Q: What does PET-OMat-S (machine-learned potential) give for Sn5Ge2Si5 [No. 156] (remark: without LO-TO splitting)?
A: The highest phonon wavenumber at q = 0 (without LO–TO splitting) is 401 1/cm.

Task: estimate the PBE result for Pb2HfTaO6 [No. 123].
Answer: N(E) within ~0.2 eV of E_F 0.332 states/eV per atom

When MnSe (P63mc) is measured, the volume is 24.70 Å³/atom (diffraction).
Task: estimate the PBE result for NiAs-type MnSe [P63/mmc].
Answer: average volume per atom 19.1 Å3/atom

Measurements on RuSb2 (Pnnm) find a band gap of 0.29 eV (orthorhombic marcasite-type, single crystal, electrical resistivity).
Task: estimate the PBE result for marcasite-type ruthenium diantimonide (remark: doubtful: the gap is so narrow that the bands may be crossed or inverted).
Answer: calculated energy gap 0.03 eV